{"compound": "CdCl2", "space_group": "P63mc", "method": "DFT-HSE06", "calculated energy gap [eV]": 4.94, "observed": "CdCl2 (phase not stated): band gap 6.7 eV (35 K, approximate, onset of interband transition above exciton peak, reflectance)"}
{"compound": "lead zirconium tin oxide (Pb3ZrSn2O9)", "space_group": "No. 65", "method": "DFT-PBEsol", "calculated energy gap [eV]": 2.57}
{"compound": "ordered Na0.5Li0.5MgF3", "space_group": "No. 38", "method": "HSE06@PBE", "calculated energy gap [eV]": 9.43}
{"compound": "ordered Zr0.5Ti0.5O2", "space_group": "No. 12", "system": "+1.5% biaxial strain parallel to (010), zero out-of-plane strain", "method": "HSE03", "calculated energy gap [eV]": 4.73, "observed": "unstrained Zr0.5Ti0.5O2 (alloy, Pbcn): band gap 3.65 eV (diffuse reflectance at room temperature)"}
{"compound": "Na5InSe2S2", "space_group": "P21", "system": "+0.5% uniaxial strain along [001]", "method": "PBE0@PBE", "calculated energy gap [eV]": 3.36}
{"compound": "HfMg2O6Si", "space_group": "No. 146", "system": "in the unit cell of Mg2TiSiO6", "method": "DFT (LDA)", "calculated energy gap [eV]": 5.04}
{"compound": "ordered Ba0.5Ca0.5F2", "space_group": "No. 166", "system": "under biaxial strain of +1.5% in the (11-20) plane", "method": "PBE+D3", "calculated energy gap [eV]": 6.51}
{"compound": "barium titanium tin oxide (Ba2TiSnO6)", "space_group": "No. 123", "method": "PBE0", "calculated energy gap [eV]": 3.99}
{"compound": "CuAu-ordered Ga0.5Al0.5As", "space_group": "No. 115", "method": "GW (G0W0@PBE)", "calculated energy gap [eV]": 1.88}
{"compound": "BaSrHfTiO6", "space_group": "Pmmm", "system": "-1% biaxial strain in the (100) plane", "method": "HSE03", "calculated energy gap [eV]": 3.74}
{"compound": "intermetallic TiCu", "space_group": "No. 38", "method": "DFT (LDA)", "calculated energy gap [eV]": 0.00}
{"compound": "cesium tin lead iodide (Cs2SnPbI6)", "space_group": "No. 83", "method": "HSE06@PBE", "calculated energy gap [eV]": 1.52, "observed": "Cs2SnPbI6 (alloy, Pnma): band gap 1.35 eV (film, optical absorption onset)"}